Simulation summary

Calculations on xenon [No. 194] (at 4.5 GPa) with rVV10 yield an electron effective mass of 0.28 mₑ.

Calculations on Cu4Pt5Mo [No. 123] ((001)-plane biaxial strain: -1%) with r2SCAN meta-GGA yield an average volume per atom of 13.8 Å3/atom.

Calculations on Cu3Fe2Ge [No. 194] with WC yield a DOS within ~0.4 eV of EF of 0.625 states/eV per atom, a spin polarization ratio near the Fermi energy of -47.11 % and a largest local magnetic moment (spin contribution) of 2.548 μB.

Calculations on Au3K2CsSb2 [No. 166] with PET-OMat-S (machine-learned potential) yield an average volume per atom of 33.9 Å3/atom.

With HSE06 hybrid DFT, we obtain for RhFeBaO6 [No. 149] (remark: doubtful) a calculated Eg of 1.62 eV.

With r2SCAN meta-GGA, we obtain for Al5CuRh4 [No. 123] ((001)-plane biaxial strain: +1.2%) an average volume per atom of 13.3 Å3/atom.

With GGA-PBEsol, we obtain for TiBi2AlO6 [R3] an average volume per atom of 11.6 Å3/atom.

Calculations on Al3Ni2Co3Ti2 [No. 99] with GGA-PBEsol yield an average volume per atom of 12.0 Å3/atom.

Calculations on Ti3Ca4O10 [No. 139] with MACE-MPA-0 (machine-learned potential) (remark: without LO-TO splitting) yield a maximum zone-center phonon frequency (no LO-TO splitting) of 786 cm-1.

Measurements on unstrained Au2Ca5 (C2/c) find a volume of 31.50 Å³/atom (diffraction). With GGA-PBEsol, we obtain for Au2Ca5 [No. 15] (ε_[010] = -2.4%, uniaxial) an average volume per atom of 30.4 Å3/atom.

In the lab, unstrained SnCo2Mn (L2_1, Fm-3m) shows an ordered moment of 4 μB (for Mn). Calculations on Heusler SnCo2Mn (ε_[110] = +3%, uniaxial) with OFR2 yield a DOS within ~0.2 eV of EF of 0.350 states/eV per atom, a Fermi velocity averaged over the Fermi surface of 5.196 10⁵ m/s, a spin polarization ratio near the Fermi energy of 71.81 % and a largest local magnetic moment (spin contribution) of 3.243 μB.

With GGA-PBEsol, we obtain for palladium(II) selenide [No. 194] an elastic stiffness c13 of 108.2 GPa, an elastic stiffness c33 of 193.7 GPa, an elastic stiffness c44 of 16.82 GPa and a νH of 0.451.

With r2SCAN meta-GGA, we obtain for barium chromate [No. 88] an electron effective mass of 3.62 mₑ.

Calculations on CuCoS2 [P63/mmc] with M06 yield a calculated Eg of 1.92 eV.

With GGA-PBEsol, we obtain for Al2Cu2PtIrHf2 [No. 115] an average volume per atom of 15.2 Å3/atom.

Calculations on C3H12AlN [R3m] (at 3 GPa) with HSE06+D3 yield an electron effective mass of 1.67 mₑ.